In the lab, Ti (P63/mmc) shows a band gap of 0 eV (a metal, no gap). When hexagonal Ti (P6/mmm, no. 191) is calculated with LDA, the computed band gap is 0.0 eV.
Measurements on MnWO4 (P2/c) find a formation enthalpy of -312 kcal/mol (huebnerite, 298 K). When hübnerite (MnWO4) is calculated with r2SCAN+rVV10 (remark: not the ground state), the ΔEf is -2.3 eV atom⁻¹.
When monoclinic LaCN2Cl (P21/m, no. 11) is calculated with PBEsol (remark: doubtful), the directional harmonic mean hole mass ⟨1/mh*⟩⁻¹ is 0.859 m_e.
As measured, GaN (P63mc) has a volume of 11.52 Å³/atom (diffraction). We ran PBEsol on zincblende GaN (F-43m, no. 216) and found that its volume is 11 A^3/atom.
We ran r2SCAN on YSe2 (Immm) (remark: doubtful: the cell's symmetry or starting geometry may have kept it from a lower structure) and found that its computed band gap is 0.0 eV.
We ran PET-OMat-S (machine-learned potential) on tetragonal V6GaNi intermetallic (P-4m2, no. 115) ((2,2) superlattice) and found that its volume is 13 A^3/atom.
When monoclinic MnFe3PdNi intermetallic (Pm, no. 6) is calculated with PBEsol (remark: doubtful), the volume is 12 A^3/atom.
As measured, In (I4/mmm) has a C11 of 44.5 GPa (single crystal, 293 K), a C12 of 39.5 GPa (single crystal, 293 K), a C13 of 40.5 GPa (single crystal, 293 K), a C33 of 44.4 GPa (single crystal, 293 K) and a C44 of 6.55 GPa (single crystal, 293 K). When bct In is calculated with WC, the D(E) averaged from about 0.4 eV below to about 0.4 eV above EF is 0.456 states/eV per atom, the C11 is 44.69 GPa, the C12 is 46.99 GPa, the C13 is 43.47 GPa, the C33 is 41.32 GPa and the C44 is 8.54 GPa.
We ran PBEsol on monoclinic ZrSnSi2O8 (P2/c, no. 13) ((2,2) superlattice) and found that its computed band gap is 2.7 eV.
We ran SevenNet-l3i5 (machine-learned potential) on rhombohedral CsRbBr2Cl4 (R-3m, no. 166) ((2,2) superlattice) and found that its volume is 35 A^3/atom.
When CoNiSi2 (P21) is calculated with LDA, the computed band gap is 0.0 eV.
We ran AM05 on rhombohedral BaSrLa2N2O2 (R3m, no. 160) ((1,1) superlattice) and found that its computed band gap is 1.1 eV.
We ran PBEsol on AlAg (P-3m1) (2 + 2 superlattice) and found that its D(E) averaged from about 0.4 eV below to about 0.4 eV above EF is 0.292 states/eV per atom, its Voigt–Reuss–Hill shear modulus is 26.42 GPa, its Hill-averaged Young's modulus is 72.90 GPa, its VRH Poisson's ratio is 0.380, its speed of sound (longitudinal, polycrystalline) is 4.456 km s⁻¹ and its polycrystalline transverse sound velocity is 1.964 km s⁻¹.
When orthorhombic tantalum niobium nitride TaNbN2 (Pmma, no. 51) ((1,1) superlattice) is calculated with HISS, the computed band gap is 0.0 eV.
When monoclinic MoWIr2Co4 intermetallic (Cm, no. 8) ((2,2) superlattice) is calculated with MACE-MPA-0 (machine-learned potential), the volume is 13 A^3/atom.
We ran r2SCAN+D3(BJ)-ATM on tetragonal Ca6SiGeO2 (P4/mmm, no. 123) ((2,2) superlattice) and found that its volume is 20 A^3/atom.